We ran DFT-LDA on Ir$_3$Rh (010) in C2/m, no. 12 (5.4 Å film) and found that its calculated bandgap energy is 0.00 eV.

When Tl$_6$Al$_2$Ga$_4$S$_3$Se$_9$ in Cm, no. 8 is calculated with HSE06@PBE, the calculated bandgap energy is 0.83 eV.

We ran HSE06@PBE on ordered Sn$_{1.5}$Si$_{0.5}$GeN$_4$ in Pm, no. 6 and found that its calculated bandgap energy is 2.16 eV.

When Ca$_3$Au (100) in Pnma, no. 62 (11.7 Å film) is calculated with rev-vdW-DF2, the calculated bandgap energy is 0.00 eV.

We ran GGA-PBEsol on AlBN$_2$ (010) in Cm, no. 8 (6.8 Å film) and found that its calculated bandgap energy is 1.91 eV.

When a 2D slab of ordered W$_{0.5}$Mo$_{0.5}$S$_{1.5}$Se$_{0.5}$ in Cm, no. 8 (1 layer) is calculated with HSE06@PBE, the calculated bandgap energy is 2.21 eV.

When ordered Mg$_{0.5}$Zn$_{0.5}$O in P4/mmm, no. 123 is calculated with HSE06@PBE, the calculated bandgap energy is 3.48 eV. When Mg0.5Zn0.5O (alloy) is measured, the band gap is 4.5 eV (film).

When a 2D slab of InCr$_2$FeO$_4$Cl$_4$ is calculated with GGA-PBE (remark: not the ground state), the calculated bandgap energy is 0.00 eV.

When HfSnS$_4$ in P2$_1$, no. 4 is calculated with HSE06@PBE, the calculated bandgap energy is 1.54 eV.

When ordered Si$_{0.75}$Ge$_{0.25}$ in P$\bar{4}$m2, no. 115 is calculated with SCAN, the calculated bandgap energy is 0.54 eV.

When tetragonal rutile tin dioxide (100) (11.9 Å film) is calculated with DFT-LDA, the calculated bandgap energy is 1.44 eV. Experimentally, bulk SnO2 (rutile, P42/mnm) has a band gap of 3.7 eV.

When Ge$_2$SiC$_3$ (010) in Cm, no. 8 (8.0 Å film) is calculated with HSE06 hybrid DFT (remark: doubtful: the step to a band edge, which was taken from another method's bands, may not hold here), the calculated bandgap energy is 0.00 eV.

We ran GGA-PBE on ordered Cd$_{0.5}$Hg$_{0.5}$S$_{0.5}$Te$_{0.5}$ (11$\bar{2}$0) in R3m, no. 160 (8.7 Å film) and found that its calculated bandgap energy is 0.94 eV.

When RuCo$_3$Ni$_2$ (110) in Pmmm, no. 47 (4.1 Å film) is calculated with GGA-PBEsol, the calculated bandgap energy is 0.00 eV.

When a 2D slab of PbSi$_3$C$_3$Sn in R3m, no. 160 (1 layer) is calculated with optB88-vdW, the calculated bandgap energy is 0.00 eV.

When YInN$_2$ in P4/mmm, no. 123 is calculated with r2SCAN+rVV10, the calculated bandgap energy is 0.00 eV.

When TiGeO$_4$ in P2$_1$/c, no. 14 is calculated with optB88-vdW, the calculated bandgap energy is 1.49 eV.

When ordered Cs$_{0.5}$Rb$_{0.5}$H in P4/mmm, no. 123 is calculated with r2SCAN meta-GGA, the calculated bandgap energy is 2.50 eV.

When Li$_3$Ga$_2$AlO$_6$ (010) in C2/m, no. 12 (8.6 Å film) is calculated with HSE06@PBE, the calculated bandgap energy is 4.35 eV.

When ordered MgCl$_{1.5}$Br$_{0.5}$ (11$\bar{2}$0) in P$\bar{6}$m2, no. 187 (8.6 Å film) is calculated with GGA-PBEsol, the calculated bandgap energy is 3.13 eV.

We ran GGA-PBE on VMo$_4$ (010) in Fmmm, no. 69 (6.7 Å film) and found that its calculated bandgap energy is 0.00 eV.

When WZ aluminum arsenide (10$\bar{1}$0) (17.4 Å film) is calculated with HSE06@PBE, the calculated bandgap energy is 2.21 eV. As measured, bulk AlAs (zincblende, F-43m) has a band gap of 2.15 eV (300 K, indirect).

We ran HSE06@PBE on ordered GeS$_{0.5}$Se$_{0.5}$ in Pmc2$_1$, no. 26 and found that its calculated bandgap energy is 1.44 eV. When GeS0.5Se0.5 (alloy, Pnma) is measured, the band gap is 1.28 eV (optical absorption).

When ordered Ge$_{0.5}$Si$_{0.5}$O$_2$ (001) in P2$_1$/c, no. 14 (4.7 Å film) is calculated with HSE06@PBE, the calculated bandgap energy is 3.15 eV.